[DD-RSH-CAM] cubic perovskite caesium magnesium chloride, pressurized to 2 GPa: computed smallest direct gap = 7.673 eV; vs measured: CsMgCl3 (P63/mmc) at ambient pressure: band gap = 8.5 eV
[PBEsol] Al1 Ga7 N8 (space group R3m, no. 160): computed smallest direct gap = 1.867 eV
[DD-RSH-CAM] KLiO (space group Cmce), +2.25% shear strain between [100] and [010]: computed smallest direct gap = 6.237 eV
[r2SCAN] zinc tungsten oxide (ZnWO₄) (space group P2/c, no. 13), uniaxially strained by +1.2% along [001]: computed smallest direct gap = 3.324 eV
[LDA] As1 Bi3 S3 Te3 (space group Pm, no. 6), lattice parameters set to Bi₃SbS₃Te₃ values: computed smallest direct gap = 0.410 eV
[Hartree-Fock] Li1 S2 Y1 (space group I4₁/amd, no. 141), ε_biax = +0.8% in the (001) plane: computed smallest direct gap = 9.270 eV
[HSE06] Al6 As5 Sb1 (space group C222, no. 21), pressurized to 3 GPa: computed smallest direct gap = 1.806 eV
[RS-DDH] H6 Ir1 Na1 Zn1 (space group F4̄3m, no. 216): computed smallest direct gap = 5.035 eV